[LDA] B2 NiMn (space group Pm-3m), +3% shear strain between [001] and [110]: net spin moment = 2.05 μB per atom
[GGA-PBEsol] Cd2Co3O5 (space group I-4m2): net spin moment = 0.84 μB per atom
[GGA-PBE] RhCo3 (space group P-6m2): net spin moment = 1.43 μB per atom
[LDA] MnSi (space group F-43m): net spin moment = 1.11 μB per atom; vs experiment: MnSi (phase not stated): saturation moment per atom 0.2 μB (helimagnet, moments aligned by field)
[GGA-PBE] Co2Cu2InGa (space group P-6m2): net spin moment = 0.37 μB per atom
[GGA-PBE] MnCoNi6 (space group P4/mmm): net spin moment = 1.14 μB per atom
[GGA-PBEsol] MnFe2Pt4Ni5 (space group P4mm), uniaxial [001] strain of -1.5%: net spin moment = 1.17 μB per atom
[GGA-PBEsol] double perovskite Ba2CoMoO6, at a pressure of 5 GPa: net spin moment = 0.30 μB per atom
[WC] TiPtAl2 (space group Fm-3m), uniaxial [110] strain of +1%: net spin moment = 0.52 μB per atom
[GGA-PBEsol] Mn2PtPd5 (space group P4/mmm), in the Mn2PtNi5 lattice: net spin moment = 0.96 μB per atom
[GGA-PBE] MnNbC2 (space group Amm2): net spin moment = 0.23 μB per atom
[r²SCAN] Ba3Mn2O5 (space group Immm): net spin moment = 0.77 μB per atom
[MS2] MnMoN2 (space group P-6m2), in the WMoN2 lattice: net spin moment = 1.21 μB per atom
[LDA] OsCo (space group Pm-3m): net spin moment = 0.65 μB per atom
[r²SCAN] Fe5Co4Ni (space group P4/mmm): net spin moment = 2.33 μB per atom; vs experiment: Fe5Co4Ni (alloy, Im-3m): saturation moment per atom 2.126 μB (300 K, VSM saturation at room temperature)
[r²SCAN] ZrFe6Si6 (space group Cmmm), uniaxial [1-100] strain of +2.25%: net spin moment = 0.00 μB per atom
[r²SCAN] Co3Cu (space group P-6m2): net spin moment = 1.32 μB per atom
[PBE+D3(BJ)] WMo2ReS8 (space group P3m1): net spin moment = 0.03 μB per atom
[PBE+U] CdMnO2 (space group C2/m), under uniaxial strain of +1.6% in the [100] direction, other dimensions fixed: net spin moment = 0.00 μB per atom
[r²SCAN] FeNiSi2O6 (space group C2/c): net spin moment = 0.60 μB per atom
[GGA-PBE] chromium tantalate (CrTaO4) (space group Cmmm), -3% equibiaxial strain in (001): net spin moment = 0.50 μB per atom
[SCAN] Cu6FeGeS8 (space group F-43m), at a pressure of 20 GPa: net spin moment = 0.14 μB per atom
[GGA-PBE] CaHoPd2 (space group Fm-3m) (remark: not the ground state): net spin moment = 0.91 μB per atom
[WC] Mn6AlBSb (space group P-6), FM state: net spin moment = 1.21 μB per atom
[GGA-PBEsol] ScBi2FeO6 (space group C2/m), in the RuBi2FeO6 lattice: net spin moment = 0.22 μB per atom
[TPSS] MnBN2 (space group P-3m1), at a pressure of 8 GPa (remark: doubtful): net spin moment = 0.17 μB per atom
[PW91] Cr2AlGaO6 (space group R3) (remark: not the ground state): net spin moment = 0.60 μB per atom
[PBE+U] CsBeNiF6 (space group Imma): net spin moment = 0.00 μB per atom
[PBEsol+U] PbV2P4O14 (space group P-1): net spin moment = 0.19 μB per atom
[LDA] Sn3VS8 (space group Pmm2): net spin moment = 0.00 μB per atom
[PBE+U] GdCo9As2 (space group I4_1/amd): net spin moment = 0.19 μB per atom
[LDA] MgCoGeO4 (space group Imma), +1% equibiaxial strain in (010): net spin moment = 0.00 μB per atom